First-principles data

r²SCAN+rVV10 shifted to the HSE06 gap run on CuGaI2Br2 in C2, monoclinic finished: long-wavelength limit of the optical refractive index n∞ = 2.06, optical dielectric constant = 4.24, refractive index at a wavelength of 589 nm = 2.15, long-wavelength birefringence = 0.060, Δn at 589 nm = 0.080, Abbe number = 15
r²SCAN+U shifted to the HSE06 gap run on NaLi2CrCl6 in C2/c, monoclinic finished: long-wavelength limit of the optical refractive index n∞ = 1.73, optical dielectric constant = 3.00, refractive index at a wavelength of 589 nm = 1.77, long-wavelength birefringence = 0.013, Δn at 589 nm = 0.014, Abbe number = 27
r²SCAN+rVV10 shifted to the HSE06 gap run on NaZnPSe4 in I-4, tetragonal finished: long-wavelength limit of the optical refractive index n∞ = 2.30, optical dielectric constant = 5.31, refractive index at a wavelength of 589 nm = 2.44, long-wavelength birefringence = 0.159, Δn at 589 nm = 0.172, Abbe number = 12
r²SCAN+rVV10 shifted to the HSE06 gap run on Bi2AsS2 in C2/m, monoclinic finished: long-wavelength limit of the optical refractive index n∞ = 3.90, optical dielectric constant = 15.2, refractive index at a wavelength of 589 nm = 4.35, long-wavelength birefringence = 0.118, Δn at 589 nm = 0.730, direct optical absorption onset E_onset at 1 μm⁻¹ = 0.85 eV
r²SCAN+rVV10 shifted to the HSE06 gap run on TeSe in Fddd, orthorhombic finished: long-wavelength limit of the optical refractive index n∞ = 2.67, optical dielectric constant = 7.12, refractive index at a wavelength of 589 nm = 3.06, long-wavelength birefringence = 0.582, Δn at 589 nm = 0.706, direct optical absorption onset E_onset at 1 μm⁻¹ = 1.33 eV [observed: TeSe (phase not stated): refractive index = 2.8 (film, at 550 nm)]
r²SCAN+rVV10 shifted to the HSE06 gap run on Na2LiIBr6 in P1 finished: long-wavelength limit of the optical refractive index n∞ = 2.25, optical dielectric constant = 5.05, refractive index at a wavelength of 589 nm = 2.66, long-wavelength birefringence = 0.953, Δn at 589 nm = 1.591, direct optical absorption onset E_onset at 1 μm⁻¹ = 2.54 eV
r²SCAN shifted to the HSE06 gap run on CaCoH3 in Pm-3m finished: long-wavelength limit of the optical refractive index n∞ = 2.41, optical dielectric constant = 5.81, refractive index at a wavelength of 589 nm = 2.53, Abbe number = 16, direct optical absorption onset E_onset at 1 μm⁻¹ = 3.75 eV, calculated energy difference ΔE (absorption onset minus band gap) = 0.08 eV
r²SCAN+rVV10 shifted to the HSE06 gap run on In2NbBr4Cl2 in C2/m finished: long-wavelength limit of the optical refractive index n∞ = 2.27, optical dielectric constant = 5.16, refractive index at a wavelength of 589 nm = 2.40, long-wavelength birefringence = 0.053, Δn at 589 nm = 0.114, direct optical absorption onset E_onset at 1 μm⁻¹ = 1.56 eV
r²SCAN+rVV10 shifted to the HSE06 gap run on NaGeBr3 in R3c, rhombohedral finished: long-wavelength limit of the optical refractive index n∞ = 2.10, optical dielectric constant = 4.42, refractive index at a wavelength of 589 nm = 2.24, long-wavelength birefringence = 0.021, Δn at 589 nm = 0.019, Abbe number = 9.2
r²SCAN shifted to the HSE06 gap run on YSc5N6 in C2/m, monoclinic finished: long-wavelength limit of the optical refractive index n∞ = 2.95, optical dielectric constant = 8.67, refractive index at a wavelength of 589 nm = 3.56, long-wavelength birefringence = 0.008, Δn at 589 nm = 0.088, direct optical absorption onset E_onset at 1 μm⁻¹ = 1.85 eV
r²SCAN+rVV10 shifted to the HSE06 gap run on KAgHoCl5 in C2/c, monoclinic finished: long-wavelength limit of the optical refractive index n∞ = 1.73, optical dielectric constant = 2.98, refractive index at a wavelength of 589 nm = 1.75, long-wavelength birefringence = 0.031, Δn at 589 nm = 0.035, Abbe number = 37
r²SCAN+U shifted to the HSE06 gap run on KTlUBr6 in P-31c, trigonal finished: long-wavelength limit of the optical refractive index n∞ = 1.78, optical dielectric constant = 3.16, refractive index at a wavelength of 589 nm = 1.82, long-wavelength birefringence = 0.041, Δn at 589 nm = 0.047, Abbe number = 23
r²SCAN shifted to the HSE06 gap run on KInP2O7 in P21/c finished: long-wavelength limit of the optical refractive index n∞ = 1.58, optical dielectric constant = 2.49, refractive index at a wavelength of 589 nm = 1.59, long-wavelength birefringence = 0.010, Δn at 589 nm = 0.011, Abbe number = 74
r²SCAN+rVV10 shifted to the HSE06 gap run on ottemannite Sn2S3 in Pnma finished: long-wavelength limit of the optical refractive index n∞ = 2.94, optical dielectric constant = 8.66, refractive index at a wavelength of 589 nm = 3.34, long-wavelength birefringence = 0.048, Δn at 589 nm = 0.289, direct optical absorption onset E_onset at 1 μm⁻¹ = 1.39 eV
r²SCAN+U shifted to the HSE06 gap run on CrV(PO4)2 in P1, triclinic finished: long-wavelength limit of the optical refractive index n∞ = 1.83, optical dielectric constant = 3.34, refractive index at a wavelength of 589 nm = 1.89, long-wavelength birefringence = 0.074, Δn at 589 nm = 0.052, direct optical absorption onset E_onset at 1 μm⁻¹ = 2.36 eV
r²SCAN shifted to the HSE06 gap run on RaY2PdO5 in P4/mbm, tetragonal finished: long-wavelength limit of the optical refractive index n∞ = 2.15, optical dielectric constant = 4.61, refractive index at a wavelength of 589 nm = 2.20, long-wavelength birefringence = 0.090, Δn at 589 nm = 0.111, Abbe number = 29
r²SCAN+rVV10 shifted to the HSE06 gap run on CsLi2LaI6 in R-3, rhombohedral finished: long-wavelength limit of the optical refractive index n∞ = 1.81, optical dielectric constant = 3.28, refractive index at a wavelength of 589 nm = 1.86, long-wavelength birefringence = 0.022, Δn at 589 nm = 0.028, Abbe number = 24
r²SCAN shifted to the HSE06 gap run on Cu2InBSe4 in I-4 finished: long-wavelength limit of the optical refractive index n∞ = 2.86, optical dielectric constant = 8.18, refractive index at a wavelength of 589 nm = 3.26, long-wavelength birefringence = 0.010, Δn at 589 nm = 0.047, direct optical absorption onset E_onset at 1 μm⁻¹ = 1.75 eV
r²SCAN+rVV10 shifted to the HSE06 gap run on Ba6PtS5 in C2/m finished: long-wavelength limit of the optical refractive index n∞ = 2.29, optical dielectric constant = 5.24, refractive index at a wavelength of 589 nm = 2.46, long-wavelength birefringence = 0.001, Δn at 589 nm = 0.002, Abbe number = 9.1
r²SCAN+rVV10 shifted to the HSE06 gap run on Cs2CeI6 in Fm-3m finished: long-wavelength limit of the optical refractive index n∞ = 2.10, optical dielectric constant = 4.40, refractive index at a wavelength of 589 nm = 2.49, direct optical absorption onset E_onset at 1 μm⁻¹ = 2.02 eV, calculated energy difference ΔE (absorption onset minus band gap) = 0.23 eV, direct optical absorption onset E_onset at 10 μm⁻¹ = 2.25 eV
r²SCAN+rVV10 shifted to the HSE06 gap run on BaSrCl4 in R-3m finished: long-wavelength limit of the optical refractive index n∞ = 1.70, optical dielectric constant = 2.88, refractive index at a wavelength of 589 nm = 1.72, long-wavelength birefringence = 0.001, Δn at 589 nm = 0.001, Abbe number = 49
r²SCAN shifted to the HSE06 gap run on Li2CuBr3 in Imm2, orthorhombic finished: long-wavelength limit of the optical refractive index n∞ = 1.76, optical dielectric constant = 3.11, refractive index at a wavelength of 589 nm = 1.80, long-wavelength birefringence = 0.019, Δn at 589 nm = 0.024, Abbe number = 32
r²SCAN shifted to the HSE06 gap run on CaO in Cmcm finished: long-wavelength limit of the optical refractive index n∞ = 1.80, optical dielectric constant = 3.24, refractive index at a wavelength of 589 nm = 1.83, long-wavelength birefringence = 0.013, Δn at 589 nm = 0.014, Abbe number = 37 [observed: CaO (Fm-3m): refractive index = 1.837 (at 600 nm); CaO (rock salt, Fm-3m): electronic permittivity = 3.4]
r²SCAN shifted to the HSE06 gap run on CaAuF6 in P-1 finished: long-wavelength limit of the optical refractive index n∞ = 1.89, optical dielectric constant = 3.57, refractive index at a wavelength of 589 nm = 2.24, long-wavelength birefringence = 0.564, Δn at 589 nm = 1.295, direct optical absorption onset E_onset at 1 μm⁻¹ = 2.52 eV